First-principles data

monoclinic Y2O3 in C2/m, (010) in-plane biaxial strain of +1.5% / PET-MAD-S 1.6+D3(BJ) (machine-learned potential) / average volume per atom 13.9 Å3/atom; vs experiment: unstrained Y2O3 (Ia-3): volume = 14.90 Å³/atom (295 K, diffraction)
C7H12Cl6N6O6 in C2, at 1 GPa / r²SCAN+D4 / theoretical smallest direct gap 4.316 eV
iron zinc gallium nitride (Fe4ZnGaN2) in P-6m2 / GGA-PBEsol (remark: doubtful: it relaxed to a cell whose proportions differ from the given one's by over 8%) / elastic constant C13 128.8 GPa / elastic constant C33 305.3 GPa / elastic constant C44 76.45 GPa / largest atomic spin magnetic moment 0.730 μ_B / Poisson's ratio (Hill) 0.310 / longitudinal wave velocity of the polycrystalline aggregate 6.198 km/s
Mn-Fe-Pt compound Mn3Fe2Pt in P3m1 / GGA-PBEsol (remark: not the ground state; doubtful) / magnetic moment per atom 0.40 μ_B/atom
α-PbO in P4/nmm, +2.25% shear strain between [100] and [001] / TASK / theoretical energy band gap 2.43 eV; vs experiment: unstrained PbO (α, P4/nmm): band gap = 1.96 eV (direct)
Rh-Ni-Cu-Al compound RhNiCuAl2 in P3m1, at 3 GPa / GGA-PBEsol / lattice parameter a 3.954 Å / cell parameter along the c axis 5.002 Å / theoretical density 6.842 g cm⁻³ / mean NN distance 2.403 Å
Ti-W-Pt-Al compound TiWPt2Al4 in Pmm2, (001) in-plane biaxial strain of -3% / r²SCAN / theoretical energy band gap 0.00 eV
Au3PS4 in P-43m / PET-OMAD-S (machine-learned potential) / average volume per atom 20.4 Å3/atom